{"formula": "Cl4 Co4 O1 S3", "sg": "P3m1", "case": "in the Ir4S3OCl4 lattice", "xc": "rVV10", "remark": "without LO-TO splitting", "highest-frequency Γ mode without LO–TO splitting [1/cm]": 376}
{"formula": "β-mercury sulfide", "case": "biaxial ε_∥ = +2%, (001) plane", "xc": "optPBE-vdW", "lowest ω_opt(Γ) (< 0 if imaginary) [1/cm]": 137.1}
{"formula": "Ba1 In2 S2 Se2", "sg": "Cccm", "xc": "MACE-MPA-0 (machine-learned potential)", "remark": "without LO-TO splitting", "highest-frequency Γ mode without LO–TO splitting [1/cm]": 319}
{"formula": "Al1 Ga1 In2 Se4", "sg": "C2", "case": "biaxial ε_∥ = +3%, (001) plane", "xc": "DFT (LDA)", "ΔE vs. the undeformed cell [meV atom⁻¹]": 7.262, "average in-plane stress (σ_xx + σ_yy)/2 (tensile > 0) [GPa]": 1.394}
{"formula": "Zr3SnH", "sg": "Pm-3m", "xc": "r²SCAN+SOC", "E_form [eV per atom]": -0.51}
{"formula": "Hg5 Se4 Te1", "sg": "R3m", "case": "in the Cd5Se4Te lattice", "xc": "DFT-r2SCAN", "average nearest-neighbor distance [Å]": 2.671, "Hg-site bond length averaged over the 4 nearest neighbours [Å]": 2.694}
{"formula": "potassium niobate", "sg": "Amm2", "case": "biaxial ε_∥ = +2.4%, (001) plane", "xc": "DFT-r2SCAN", "remark": "without LO-TO splitting", "highest-frequency Γ mode without LO–TO splitting [1/cm]": 581, "observed": "unstrained KNbO3 (orthorhombic perovskite, Amm2): highest zone-centre phonon 602 cm⁻¹ (ceramic, 300 K, Raman scattering)"}
{"formula": "In4 Mg1 O8 Zn1", "sg": "F-43m", "xc": "DFT-r2SCAN", "cell volume per atom [Å³ per atom]": 12.7}
{"formula": "In1 Pt1 Sc1", "sg": "P-62m", "xc": "PET-MAD-S 1.6 (machine-learned potential)", "E_form [eV per atom]": -1.03}
{"formula": "S3 Se1 Si1 Zn2", "sg": "P1", "xc": "PET-OMAD-S (machine-learned potential)", "cell volume per atom [Å³ per atom]": 20.2}
{"formula": "Ag6 F8 Sr1", "sg": "R-3", "case": "under uniaxial strain of -1.5% in the [1-100] direction", "xc": "DFT-r2SCAN", "cell volume per atom [Å³ per atom]": 15.6}
{"formula": "Ga2 Ni4 Sc1 Y1", "sg": "P-6m2", "xc": "HISS+SOC", "density of states N(E) averaged over approximately E_F ± 0.2 eV [states/eV per atom]": 0.439}